First-principles data

crystal	space group	case	functional	remark	result	measured
Zn6CuMn	P4/mmm	ε_biax = +2% in the (001) plane, all other strains zero	r2SCAN+rVV10	-	theoretical band gap 0.00 eV	-
RuV2	P-3m1	-	MACE-MPA-0 (machine-learned potential)	-	lowest optical phonon at the zone centre (negative if imaginary) 173.5 cm⁻¹	-
MgCu2GeSSe3	Cm	at 2 gigapascals	PET-OMat-S (machine-learned potential)	-	lowest optical phonon at the zone centre (negative if imaginary) 52.59 cm⁻¹	-
Sn2Si3Ge3	Pm	-	r²SCAN	-	density of states within about 0.4 eV of the Fermi level 0.039 states/eV per atom; highest zone-centre vibration of the computed cell 382.0 cm⁻¹; energy of mixing from SnGe3 and SnSi3 in the R3m structure 18.73 meV/atom	-
RuTiSi	Pnma	-	r²SCAN	-	density of states within about 0.4 eV of the Fermi level 0.443 states/eV per atom; shear modulus (Hill average) 83.83 GPa; Young's modulus (Hill average) 220.9 GPa; Poisson's ratio (Hill average) 0.318; longitudinal speed of sound in a polycrystal 6.802 km/s; transverse speed of sound in a polycrystal 3.515 km/s	-
Ti2Se3	R-3c	-	rSCAN	doubtful: it includes the strain energy of another functional's geometry	formation energy -1.30 eV per atom	-
Pt5AlP	P4/mmm	-	MACE-MPA-0 (machine-learned potential)	-	volume 15.2 Å³ per atom	-
Zn6Se2TeS3	P1	-	GAM	-	theoretical smallest direct gap 1.437 eV	-
ZnSr2Te2F2	P-4m2	-	HSE	-	theoretical band gap 2.69 eV	-
CuHg2ScTe4	Cm	-	HSE	-	formation energy -0.54 eV per atom	-
In2Sc3Lu2N7	R3m	-	r²SCAN	-	theoretical smallest direct gap 1.580 eV	-
Ga2Se2S	Cm	-	GGA-PBEsol	-	volume 25.6 Å³ per atom	-
dolomite-type MgSrC2O6	-	(0001)-plane biaxial strain: +2%	r²SCAN	without LO-TO splitting	highest zone-center phonon frequency 1438 cm⁻¹	-
AgLaBaS2Se	Cmcm	-	DD-PBE0	-	theoretical band gap 2.76 eV	-
Ba2RbSbO	P4/mmm	-	r²SCAN	-	mean electron effective mass 0.18 electron masses	-
GaAu2AlBa	I-4m2	-	r2SCAN+D3(BJ)-ATM+SOC	-	volume 22.6 Å³ per atom	-
MgSbO2F	P21/m	-1% uniaxial strain along [001]	r2SCAN+rVV10	-	longest distance from Mg to its first shell of neighbours 2.141 Å; mean transverse strain 0.438 %	-
TiHfSi	I4/mmm	-	LDA	-	density of states within about 0.2 eV of the Fermi level 0.883 states/eV per atom	-
HgIn2Te3Se	Cm	-	r2SCAN+D3(BJ)	-	volume 33.8 Å³ per atom	-
titanium dioxide	I-4	same cell size and shape as GeO2	vdW-DF2	-	theoretical smallest direct gap 3.791 eV	unstrained TiO2 (anatase, I41/amd): smallest direct gap 3.5 eV
Ta5Cu	Cmmm	-	r²SCAN	-	density of states within about 0.2 eV of the Fermi level 0.641 states/eV per atom	-
Ru2Nb2TaN5	P3m1	-	SevenNet-l3i5 (machine-learned potential)	without LO-TO splitting	highest zone-center phonon frequency 681 cm⁻¹	-
RuSc2Mg	P4/mmm	same cell size and shape as MgSc2Zr	LDA	-	density of states within about 0.2 eV of the Fermi level 0.556 states/eV per atom; mean Fermi velocity 4.320 10⁵ m/s	-
Al2Ga4HgAgY2	C222	-	GGA-PBEsol	-	volume 19.0 Å³ per atom	-
W5Ti2	R-3m	-	GGA-PBEsol	without LO-TO splitting	highest zone-center phonon frequency 292 cm⁻¹	-
BaGeAs2O8	C2/m	-3% biaxial strain in the (001) plane, other dimensions held	PET-MAD-S 1.6 (machine-learned potential)	-	energy relative to the unstrained cell 18.55 meV/atom; mean in-plane stress, positive in tension -7.497 GPa	-
vanadium tetrafluoride	P21/c	-	rVV10	-	volume 12.6 Å³ per atom	volume 12.83 Å³/atom (diffraction)
silver selenide	Cmcm	same cell size and shape as Ag2S	evGW0@r2SCAN	-	theoretical smallest direct gap 1.430 eV	unstrained Ag2Se (P212121): band gap 0.2 eV (polycrystal)
GaIn2PSb2	P-4m2	-	B3PW91	-	theoretical smallest direct gap 0.651 eV	-
Cd3ZnSe4	Amm2	+1.2% shear strain between [010] and [100]	GLLB-SC	-	theoretical band gap 1.40 eV	-
In4TeN3	Pm-3m	-	GGA-PBEsol	-	transverse speed of sound in a polycrystal 2.740 km/s; elastic Debye temperature 349.4 K	-
Sr5MgN2Sb2	I4/mmm	-	PET-OMat-S+D3(BJ) (machine-learned potential)	-	volume 25.3 Å³ per atom	-